Within PBEsol, hexagonal close-packed Ru is found to have an atomic volume of 13.3 Å^3/atom. In experiments on it, the volume is 13.55 Å³/atom (diffraction).

MoPd$_2$ in Cmcm was studied in PET-OMat-S (machine-learned potential), where its atomic volume equals 15.1 Å^3/atom.

YPdAs2 in P4/nmm was studied in PET-OMat-S (machine-learned potential), where its atomic volume equals 19.8 Å^3/atom.

Within PET-MAD-S 1.6 (machine-learned potential), SrB6 in Pm-3m is found to have an atomic volume of 10.5 Å^3/atom.

Within LDA, W$_4$Se$_5$Te$_3$ in P3m1 (under biaxial strain of +1% in the (0001) plane) is found to have an atomic volume of 21.4 Å^3/atom.

BeCu$_2$I$_4$ in I$\bar{4}$2m was studied in GFN1-xTB (tight binding), where its atomic volume equals 30.5 Å^3/atom.

Within rev-vdW-DF2, Pt$_3$TiTeSe$_7$ in Cm (under biaxial strain of -0.8% in the (001) plane) is found to have an atomic volume of 21.9 Å^3/atom.

FeCuSe3 in R-3 was studied in PBEsol, where its atomic volume equals 17.1 Å^3/atom.

CsRbNbCl$_4$Br$_2$ in I$\bar{4}$m2 (under uniaxial strain of +3% in the [001] direction) was studied in r²SCAN, where its atomic volume equals 31.7 Å^3/atom.

Ag2GeSTe2 in Cmc21 (+0.8% uniaxial strain along [100]) was studied in r²SCAN, where its atomic volume equals 28.0 Å^3/atom.

C$_7$H$_5$Br$_2$NO$_2$ in P$\bar{1}$ was studied in rVV10, where its atomic volume equals 12.0 Å^3/atom. In the lab, C7H5Br2NO2 (P-1) shows a volume of 12.35 Å³/atom (293 K, diffraction).

Within r2SCAN+D3(BJ)-ATM, C$_{18}$H$_{10}$Cl$_2$ in P$\bar{1}$ (external pressure of 1 GPa) is found to have an atomic volume of 9.7 Å^3/atom. In the lab, C18H10Cl2 (P-1) at ambient pressure shows a volume of 10.80 Å³/atom (293 K, diffraction).

Within rev-vdW-DF2, TiPt2Al in P4/mmm (-3% biaxial strain in the (001) plane) is found to have an atomic volume of 14.5 Å^3/atom.

Ti$_4$AlGeC$_2$ in P$\bar{6}$m2 was studied in LDA, where its atomic volume equals 13.0 Å^3/atom.

Within r²SCAN, Sr$_2$Cu$_2$MgO$_2$Se$_2$ in I4/mmm is found to have an atomic volume of 16.8 Å^3/atom.

C$_4$MnNS$_5$ in C2/c (external pressure of 1 GPa) was studied in r2SCAN+rVV10, where its atomic volume equals 20.3 Å^3/atom.